First-principles data

Formula	Space group	System	Method	Maximum local spin moment [μB]	Magnitude of the largest atomic orbital magnetic moment [μB]	Energy difference E − E(ferromagnetic start) [meV per Fe atom]	observed
Sr3Fe3Si2SbO14	P321	magnetic ordering: UUD	PBEsol+SOC	3.904	0.017	-50.39	Sr3Fe3Si2SbO14 (P321): ordered moment = 4.31 μB (for Fe, 1.8 K, neutron powder diffraction)